Q: What does HSE06 hybrid DFT give for monoclinic Ga2 S2 Te1 (space group Cc, #9)?
A: The shortest interatomic distance is 2.216 Å.

Task: estimate the DFT (PBEsol) result for rhombohedral Ru4 Ti3 Zn1 (space group R-3m, #166) (remark: without LO-TO splitting).
Answer: highest Γ-point phonon frequency 288 1/cm

Task: estimate the r2SCAN+SOC result for the (110) surface of TiAgAl2 (space group P4mm) (8.4 Å film) (remark: doubtful: it includes the strain energy of another functional's geometry).
Answer: surface energy γ 1.32 J/m^2

Task: estimate the EV93 result for the (11-20) surface of In2Al2AsSb3 (space group P3m1) (8.8 Å film).
Answer: electron affinity χ 3.32 eV

Task: estimate the HSE03 result for manganese incorporated on the tungsten sublattice (MnW) in monoclinic WAs2 (tungsten diarsenide) (space group C2/m, #12) (1 out of 12).
Answer: density of states within about 0.4 eV of the Fermi energy 0.331 states/eV per atom, degree of spin polarisation around E_F 2.27 %, total spin magnetic moment of the cell 4.128 μ_B and max. atomic spin moment m_s 3.969 μ_B

Q: What does BEEF-vdW give for the neutral fluorine vacancy (VF) (site 3 of 6) in a sheet of Bi2 F12 Zn1 (30-atom supercell) (remark: doubtful)?
A: The workfunction is 8.63 eV.

Task: estimate the r2SCAN meta-GGA result for arsenic incorporated on the sulfur sublattice (AsS) (next to 2 Cd and 2 Zn) in tetragonal ordered Cd0.25Zn0.75S (space group P-4m2, #115) (x_As = 25%).
Answer: c 11.82 Å, mean dopant-site bond length (CN = 4) 2.554 Å and change in average atomic volume 2.348 %

Task: estimate the HSE06 hybrid DFT result for the (11-20) surface of K2Na2HgAs2 (space group R-3m) (8.0 Å film).
Answer: calculated direct band gap 0.922 eV

Task: estimate the DFT (PBEsol) result for the (11-20) face of trigonal Be1 Te3 Zn2 (space group P3m1, #156) (8.4 Å thick).
Answer: surface energy γ 0.34 J/m^2

Task: estimate the r2SCAN meta-GGA result for Zr5AlSn3 (space group P63/mcm).
Answer: cell length a 8.710 Å and c 5.898 Å
In the lab, it shows a = 8.618, c = 5.866 Å (polycrystal, X-ray powder diffraction).

Q: What does r2SCAN meta-GGA give for a neutral V vacancy in Sr3VN3 (space group Cmcm) (28-atom cell)?
A: The mean radial shift ⟨Δr⟩ of the defect's first neighbours (negative if inward) is 0.466 Å and the largest atomic shift in the host crystal is 0.491 Å.

Q: What does PBEsol+DMFT give for B20 RuGe (space group P2_13, #198)?
A: The largest paramagnetic-state d-shell local moment at long times is 0.078 μ_B and the maximum instantaneous local moment of a d shell is 1.467 μ_B.

Q: What does TM give for the (110) face of tetragonal Al4 Pd1 Si1 (space group I4_1/amd, #141) (8.4 Å thick)?
A: The density of states within about 0.2 eV of the Fermi energy is 0.360 states/eV per atom.

Q: What does HISS give for TiV5Cr2 (space group I4/mmm)?
A: The density of states within about 0.4 eV of the Fermi energy is 1.054 states/eV per atom.

Task: estimate the r2SCAN meta-GGA result for copper incorporated on the silicon sublattice (CuSi) in reidite (zirconium orthosilicate) (1 out of 4).
Answer: total spin magnetic moment of the cell 1 μ_B and max. atomic spin moment m_s 0.397 μ_B

Task: estimate the DFT (PBEsol) result for Ti3Ni4Ge2Sn2 (space group Immm).
Answer: E_f -0.42 eV atom⁻¹

Task: estimate the r2SCAN meta-GGA result for iron incorporated on the cobalt sublattice (FeCo) in tetragonal Al5 Co1 Ir4 (space group P4/mmm, #123) (1 out of 4) (remark: doubtful).
Answer: density of states within about 0.4 eV of the Fermi energy 0.176 states/eV per atom, degree of spin polarisation around E_F 22.45 %, total spin magnetic moment of the cell 1.421 μ_B and max. atomic spin moment m_s 1.001 μ_B

Q: What does HSE06 hybrid DFT give for the (001) face of tetragonal Cd4 S5 Sn1 (space group I4/mmm, #139) (13.6 Å thick) (remark: doubtful)?
A: The workfunction is 3.83 eV.

Task: estimate the r2SCAN meta-GGA result for monoclinic Ge2 Ni1 Pt1 (space group P2_1/m, #11).
Answer: volume per atom 14.9 Å³ per atom

Q: What does HSE06 hybrid DFT give for tetragonal Ca1 Ir1 La1 Sr2 (space group P4/mmm, #123)?
A: The density of states within about 0.4 eV of the Fermi energy is 0.616 states/eV per atom.

Task: estimate the vdW-DF-C09 result for the (001) face of monoclinic Fe4 Pd2 Pt3 (space group C2/m, #12) (15.3 Å thick) (remark: doubtful: it includes the strain energy of another functional's geometry).
Answer: surface energy γ 2.77 J/m^2

Q: What does HISS+SOC give for the (100) face of triclinic Co1 La1 N3 (space group P-1, #2) (4.0 Å thick)?
A: The electron affinity χ is 2.07 eV.

Q: What does GAM give for rhombohedral Ga4 Pt1 Ru3 (space group R-3m, #166)?
A: The density of states within about 0.2 eV of the Fermi energy is 0.315 states/eV per atom.

Q: What does MS0 give for cadmium incorporated on the lead sublattice (CdPb) in trigonal Ba3 O9 Pb2 Sc1 (space group P-3m1, #164) (1 out of 4)?
A: The density of states within about 0.4 eV of the Fermi energy is 0.640 states/eV per atom.

Q: What does HSE06 hybrid DFT give for lithium incorporated on the niobium sublattice (LiNb) in A15 Nb3Si (1 out of 24)?
A: The density of states within about 0.4 eV of the Fermi energy is 0.706 states/eV per atom.

Q: What does r2SCAN50 give for chalcopyrite silver aluminium telluride?
A: The calculated maximum gap around the Fermi energy is 4.748 eV and the calculated electronic gap between occupied and empty levels is 4.748 eV.
Experimentally, it has a band gap of 2.27 eV (300 K, room-temperature measurement quoted from Tell et al.).

Q: What does rMS-RPBEl give for tetragonal Al3 Sc12 Ti1 (space group P4/mmm, #123)?
A: The density of states within about 0.4 eV of the Fermi energy is 1.291 states/eV per atom.

Q: What does DFT-LDA give for the (100) face of orthorhombic Ca1 Pb4 S5 (space group Immm, #71) (8.3 Å thick)?
A: The electron affinity χ is 3.23 eV.

Task: estimate the DFT (PBEsol) result for the neutral hydrogen interstitial (H_{i}) in tetragonal Pt9 Sc2 Zn1 (space group P4/mmm, #123) (24-atom supercell).
Answer: density of states within about 0.4 eV of the Fermi energy 0.600 states/eV per atom

Q: What does MEAM (force field) give for monoclinic Co3 Fe2 Ni4 (space group C2/m, #12) (remark: doubtful: it relaxed to a cell whose proportions differ from the given one's by over 8%)?
A: The lowest optical phonon frequency at Γ (imaginary shown as negative) is 169.7 1/cm.

Q: What does r2SCAN meta-GGA give for a neutral Zr vacancy in Zr3PtCu2Al3 (space group P31m) (27-atom cell, from the pure elements)?
A: The formation enthalpy is 3.93 eV.

Q: What does optB88-vdW give for a neutral H interstitial in Ga3BAs4 (space group P3m1) (32-atom cell)?
A: The density of states within about 0.4 eV of the Fermi energy is 0.101 states/eV per atom.